Calculated properties

GGA-PBE run on fergusonite yttrium orthoniobate finished: volume = 13 Å³/atom [experiment: volume = 12.36 Å³/atom (diffraction)]
r²SCAN+rVV10 run on TlIrSe2 (R-3m, rhombohedral) finished: volume = 23 Å³/atom
r2SCAN meta-GGA run on NaLuCr2O8 (I-4m2) finished: volume = 13 Å³/atom
r2SCAN meta-GGA run on silver bismuth diselenide (AgBiSe2) (Fd-3m, cubic) finished: volume = 25 Å³/atom [experiment: AgBiSe2 (R-3m): volume = 24.77 Å³/atom (diffraction)]
r²SCAN+rVV10 run on CaIn2Sb2 (P63/mmc) finished: volume = 32 Å³/atom
r²SCAN+rVV10 run on AcPtSb (P63/mmc) finished: volume = 27 Å³/atom
GGA-PBE run on tungsten tetraboride (WB4) (P63/mmc, hexagonal) finished: volume = 8 Å³/atom
r²SCAN+rVV10 run on TlPdBr3 (Pmma) finished: volume = 27 Å³/atom